First-principles data

Task: estimate the DFT (PBE) result for ordered Ge₀.₅Si₀.₅O₂ (space group No. 187) (remark: doubtful).
Answer: m_h* (harmonic average over directions) 1.858 m_0

Task: estimate the DFT (PBE) result for an atomically thin sheet of Se₂W (on the lattice of WS2).
Answer: theoretical energy gap 1.4 eV

Task: estimate the PET-MAD-S 1.6 (machine-learned potential) result for BaLu₂Ti (space group No. 187) (remark: without LO-TO splitting).
Answer: highest phonon wavenumber at q = 0 (without LO–TO splitting) 215 1/cm

Q: What does r2SCAN meta-GGA give for C₈Rb (space group No. 70) (+2.4% uniaxial strain along [010], other dimensions held)?
A: The uniaxial tensile stress (negative in compression) is 13.60 GPa.

Task: estimate the PBE0@PBE result for O₃W (space group No. 221) (+1.5% uniaxial strain along [111]).
Answer: theoretical energy gap 2.8 eV
When O3W (P21/c) is measured, the band gap is 2.8 eV (n-type).

Task: estimate the r2SCAN+rVV10 result for Al₂GaP₃ (space group No. 44).
Answer: theoretical smallest direct gap 2.169 eV

Q: What does rSCAN give for Ge₅Si₉ (space group No. 160) (remark: doubtful: it includes the strain energy of another functional's geometry)?
A: The ΔH_f is 0.0 eV per atom.

Q: What does HSE06@PBE give for willemite-II N₄Si₃ (space group No. 220)?
A: The theoretical energy gap is 5.5 eV.
Experiment gives N4Si3 (amorphous) a band gap of 5.0 eV (stoichiometric).

Task: estimate the DFT (PBEsol) result for MoO₉Te₂ (space group No. 65) (remark: doubtful).
Answer: lattice parameter a 7.281 Å, length of lattice vector b 12.76 Å and avg. NN distance at the Te site (6 neighbors) 1.922 Å

Q: What does rigid-ion Morse (force field) give for O₃SiZn (space group No. 44) (+2.4% biaxial strain in the (100) plane)?
A: The V/N is 9 Å³ per atom.
As measured, unstrained O3SiZn (C2/c) has a volume of 11.05 Å³/atom (diffraction).

Q: What does DFT-LDA give for ClGa₂N (space group No. 31)?
A: The ΔH_f is -0.6 eV per atom.

Q: What does r2SCAN meta-GGA give for CN₃V₂W₂ (space group No. 25) (-1% biaxial strain in the (001) plane)?
A: The average DOS within approximately ±0.2 eV of the Fermi level is 0.274 states/eV per atom.

Q: What does DFT (PBEsol) give for InN₂P (space group No. 156)?
A: The V/N is 14 Å³ per atom.

Q: What does DFT-LDA give for Br₂Cs₂F₄Zr (space group No. 123) (remark: doubtful: it includes the strain energy of another functional's geometry)?
A: The ΔH_f is -2.7 eV per atom.

Q: What does DFT (PBE) give for MnO (space group No. 166)?
A: The ω_max(Γ) of the simulation cell is 425.1 1/cm and the maximum site-projected spin moment is 4.043 μ_B.
As measured, MnO (R-3m) has an ordered moment of 4.7 μB (NaCl type, rhombohedrally distorted, for Mn).

Q: What does WC give for BrCs (space group No. 225) (on the lattice of CsCl) (remark: without LO-TO splitting)?
A: The highest phonon wavenumber at q = 0 (without LO–TO splitting) is 96 1/cm.
Experiment gives unstrained BrCs (Pm-3m) a highest zone-centre phonon of 76.39 cm⁻¹ (measured phonon dispersion).

Q: What does PBE0@PBE give for ordered HgBr₀.₅I₀.₅ (space group No. 107) (+1% biaxial strain in the (110) plane) (remark: doubtful: the k-points may have missed a band edge, or a crossing of bands)?
A: The theoretical smallest direct gap is 3.644 eV.

Task: estimate the r2SCAN meta-GGA result for AlN₂Y (space group No. 187).
Answer: theoretical smallest direct gap 0.839 eV

Task: estimate the DFT (PBE) result for Bi₂LiNaO₆ (space group No. 146).
Answer: theoretical energy gap 1.2 eV

Q: What does WC give for GeNi₃Pd₃Si₂ (space group No. 174) (-3% biaxial strain in the (0001) plane) (remark: doubtful)?
A: The E(ε) − E(0) is 13.72 meV/atom.

Q: What does HSE06@PBE give for an atomically thin sheet of Sb₂Se₃?
A: The theoretical energy gap is 1.2 eV.

Task: estimate the DFT (PBE) result for HgSSeZn (space group No. 156) (at 1.5 GPa).
Answer: V/N 25 Å³ per atom

Q: What does DFT (PBEsol) give for NiIn2SnO6 (space group P-6m2)?
A: The V/N is 12 Å³ per atom.

Task: estimate the DFT (PBE) result for Ru (space group No. 194) (remark: doubtful).
Answer: average DOS within approximately ±0.2 eV of the Fermi level 1.088 states/eV per atom

Q: What does DFT (PBE) give for LuNaO₂ (space group No. 141) (+2.25% biaxial strain in the (001) plane, other dimensions held) (remark: without LO-TO splitting)?
A: The highest phonon wavenumber at q = 0 (without LO–TO splitting) is 433 1/cm.

Task: estimate the r2SCAN meta-GGA result for AgInO (space group No. 67).
Answer: theoretical density 6.901 g/cm³, mean NN distance 2.151 Å, lattice parameter a 6.295 Å, length of lattice vector b 8.567 Å, cell parameter along the c axis 4.261 Å and avg. NN distance at the Ag site (2 neighbors) 2.091 Å

Q: What does DFT (PBEsol) give for CuGaO₈W₂ (space group No. 3)?
A: The average electron effective mass is 1.55 m_0.

Q: What does DFT (PBEsol) give for Ni (space group Fm-3m) (spins alternating (001) planes)?
A: The theoretical density is 9.409 g/cm³ and the mean NN distance is 2.446 Å.
In the lab, Ni (Fm-3m) shows a density of 8.9 g/cm³ (fibre).

Task: estimate the DFT (PBEsol) result for LaGa3 (space group Pm-3m).
Answer: theoretical density 6.810 g/cm³, mean NN distance 3.107 Å, lattice parameter a 4.395 Å and avg. NN distance at the Ga site (12 neighbors) 3.107 Å

Q: What does DFT (PBE) give for vacancy-ordered double perovskite Br₆K₂Sn (space group No. 225) (-0.5% biaxial strain in the (110) plane)?
A: The theoretical density is 3.535 g/cm³, the mean NN distance is 2.905 Å, the minimum first-shell distance around Sn is 2.643 Å, the first-shell Sn bond distance (max.) is 2.645 Å and the strain along the (110) plane normal is 0.401 %.
Measurements on unstrained Br6K2Sn (phase not stated) find a density of 3.783 g/cm³.

Q: What does revTPSS give for Co₄Mn₅Pd (space group No. 123) (remark: doubtful: it includes the strain energy of another functional's geometry)?
A: The ΔH_f is -0.1 eV per atom.

Q: What does DFT (PBE) give for HgPdSi₂ (space group No. 63)?
A: The average DOS within approximately ±0.2 eV of the Fermi level is 0.462 states/eV per atom.